## orthorhombic SrMoO3, (001)-plane biaxial strain: -0.8%
HSE03 results
remark: doubtful
calculated band gap: 0.00 eV

## Mg2CoCuO6 (space group R3)
HSE06 results
calculated band gap: 0.00 eV

## TaWS2Se2 (space group Pm)
r2SCAN+D3(BJ) results
calculated band gap: 0.00 eV

## MnIr2Sn (space group Fm-3m), at the lattice parameters of MnIr2Ga
LDA results
calculated band gap: 0.00 eV

## CaRuPb2O6 (space group R-3), ordered R-3 structure with 50% unlike-atom pairs
PBEsol+DMFT results
calculated band gap: 0.00 eV

## Hg2Be3Se3Te2 (space group Cm), -1% uniaxial strain along [010]
GW (G₀W₀@r2SCAN) results
calculated band gap: 1.37 eV

## Hf2Ge (space group I4/mcm), +0.5% uniaxial strain along [001]
HSE12s+SOC results
calculated band gap: 0.00 eV
lab value: unstrained Hf2Ge (I4/mcm): band gap = 0 eV (metallic, no gap)

## LiFeI4 (space group P2/m), AFM, alternating (100) planes
HSE03 results
remark: doubtful: a label or description may not fit the structure that was computed
calculated band gap: 0.87 eV

## Pt2Si (space group P-62m)
mBEEF results
calculated band gap: 0.00 eV

## Cs3AuGe4 (space group Pmmn), -0.5% uniaxial strain along [010]
HSE06@PBE results
calculated band gap: 1.31 eV

## La2Y3ScS9 (space group P3m1)
GGA-PBEsol results
calculated band gap: 1.32 eV

## Al3Mo2Cu (space group P4/mmm)
HSE06 results
calculated band gap: 0.00 eV

## Zr3PtS6Se2 (space group P3m1)
r2SCAN+rVV10 results
calculated band gap: 0.62 eV

## As4Te5 (space group P21/m), at 0.5 GPa
HSE06+D3 results
calculated band gap: 1.23 eV

## TaNb2MoS8 (space group P-6m2), +4.5% uniaxial deformation along [1-100]
r2SCAN+D3(BJ) results
calculated band gap: 0.00 eV

## ordered Ag2In0.5Ga0.5 (space group Cmcm)
LDA results
calculated band gap: 0.00 eV

## Co5PdNi2 (space group R3m), at p = 5 GPa
r²SCAN results
calculated band gap: 0.00 eV

## MnCo2In (space group Fm-3m)
PBEsol+SOC results
calculated band gap: 0.00 eV

## LiAg2F4 (space group Fd-3m)
GGA-PBEsol results
calculated band gap: 0.00 eV

## Hf6NiGa2 (space group P-62m)
HSE06 results
calculated band gap: 0.00 eV

## Hg3Zn4Te7 (space group R3m), R3m order with 43% unlike pairs
HSE06 results
calculated band gap: 0.90 eV

## C4H16Cl6N2Pt (space group Immm), -1.6% uniaxial strain along [100]
rVV10 results
calculated band gap: 1.90 eV

## Cs3TaO2S2 (space group Imm2)
HSE06 results
calculated band gap: 4.05 eV

## Mn4NiC2As (space group P-6m2), under biaxial strain of +1.6% in the (11-20) plane, other dimensions fixed
r²SCAN results
calculated band gap: 0.00 eV

## Ba3CaTe2Se2 (space group Pm)
HSE12s results
calculated band gap: 2.30 eV

## In2STe2 (space group R-3m)
GAM results
calculated band gap: 0.00 eV

## Fr2KScCl6 (space group Fm-3m)
TPSSh results
calculated band gap: 5.22 eV

## ordered Sn0.5Ge0.5O2 (space group Cmmm)
GW (G₀W₀@HSE06) results
calculated band gap: 3.75 eV

## InGaSSe (space group Pmn21), -2% biaxial strain in the (001) plane
r²SCAN results
calculated band gap: 1.68 eV

## TiFe2Al (space group P4/mmm)
HSE06 results
calculated band gap: 0.00 eV

## LuAuOS (space group Cmme)
HSE06 results
calculated band gap: 0.78 eV

## antiperovskite Sc3InN (space group Pm-3m), at p = 1.5 GPa
HSE06 results
calculated band gap: 0.00 eV